Simulation summary

formula & space group & case & method & remark & work function [eV] & experiment \\
\hline
Bi & - & (0001) film, ca. 8 Å thick, outermost bismuth exchanged for indium & DFT-HSE06 & doubtful: this k-mesh is coarse for a metal & 3.97 & - \\
MoWAs2I2 & - & sheet & DFT-HSE06 & doubtful: this k-mesh is coarse for a metal & 3.18 & - \\
tetragonal WGeSi & I4mm & (100) surface plane, 6.5 Å thick film & DFT (LDA) & - & 5.08 & - \\
tetragonal Au2Y3 & P4/mbm & (100) surface plane, 12.1 Å thick film & DFT-r2SCAN & - & 3.51 & - \\
hexagonal IrMn3 & P63/mmc & (0001) surface plane, 4.0 Å thick film & DFT-r2SCAN & doubtful & 5.10 & - \\
monoclinic MoNbS2Se2 & Pm & sheet, thickness of 2 layers & DFT (LDA) & - & 5.95 & - \\
delta′-NbN & P63/mmc & (11-20) surface plane, 4.5 Å thick film & DFT-r2SCAN & - & 3.99 & NbN (phase not stated): work function 3.92 eV \\
FeB-type TiSi & - & (001) surface plane, 5.0 Å thick film & AM05 & - & 4.04 & - \\
nisbite (NiSb2) & - & (010) surface plane, 15.7 Å thick film & DFT (LDA) & - & 4.66 & - \\
orthorhombic Al2CuCo & Pmc21 & (010) surface plane, 15.3 Å thick film & DFT-PBE & - & 4.46 & - \\
CsCl-type RuSi & Pm-3m & (110) surface, 10.3 Å film & DFT-PBEsol & - & 5.02 & - \\
trigonal CuSbPCl & P3m1 & sheet, thickness of 2 layers & PBE+D3(BJ) & doubtful & 6.34 & - \\
HfTe2 & - & Sb substituting for Te in a sheet, 1 in 24 & DFT-PBE & - & 4.85 & - \\
YLa3 & - & (0001) film, with a thickness of about 9 Å & DFT-PBE & - & 3.17 & - \\
monoclinic CuCo & C2/m & (100) surface plane, 16.5 Å thick film & DFT-PBE & - & 4.82 & - \\
ordered InP0.5Sb0.5 & - & (11-20) film, ca. 8 Å thick, in the ordered crystal's own setting, outermost P sites occupied by As & DFT-PBEsol & - & 4.06 & - \\
alpha-TiCl3 & - & sheet, thickness 1 layer & DFT (LDA) & - & 5.31 & - \\
Hf2S & P63/mmc & (10-10) surface, 8.8 Å film & vdW-DF-cx & - & 3.52 & - \\
tetragonal CrB & - & (110) surface plane, 5.1 Å thick film & revPBE & doubtful & 4.86 & CrB (Cmcm): work function 3.03 eV (298 K) \\
hexagonal diamond Sn & P63/mmc & (0001) surface, 11.3 Å film, hydrogen-capped & PBE+D3(BJ) & - & 4.47 & - \\
Rh & Fm-3m & (111) surface, 8.7 Å film & DFT-PBE & - & 5.13 & work function 5.4 eV (fcc, (111) face) \\
tetragonal NiPdCo & I4mm & (110) surface plane, 9.2 Å thick film & DFT-PBE & - & 4.56 & - \\
tetragonal CuLaSrO4 & I4mm & (100) surface plane, 7.6 Å thick film & DFT-r2SCAN & - & 3.72 & - \\
InGaN2 & R-3m & (11-20) surface, 9.4 Å film & optB88-vdW & - & 4.98 & - \\
B33 ZrNi & Cmcm & (010) surface, 5.0 Å film & DFT (LDA) & - & 3.73 & - \\
rock-salt ZrN & Fm-3m & (001) surface plane, 6.9 Å thick film & DFT-PBE & - & 2.22 & ZrN (Fm-3m): work function 3.9 eV \\
B2 YAg & - & (110) surface plane, 15.2 Å thick film & WC & - & 3.37 & - \\
orthorhombic YLaTe6 & Amm2 & sheet, thickness 1 layer & PBE+D3(BJ) & - & 4.86 & - \\
rhombohedral ordered Ga0.5Al0.5 & R-3m & (10-10) surface plane, 8.4 Å thick film & PBE+D3 & - & 4.09 & - \\
AgAu & P4/mmm & (101) surface, 11.7 Å film & DFT-PBEsol & - & 4.90 & - \\
delta-TiH2 & Fm-3m & (110) surface plane, 10.9 Å thick film & DFT-r2SCAN & - & 3.11 & - \\
orthorhombic TiHfGe2Si2 & F222 & (110) surface plane, 4.4 Å thick film & DFT (LDA) & - & 4.73 & - \\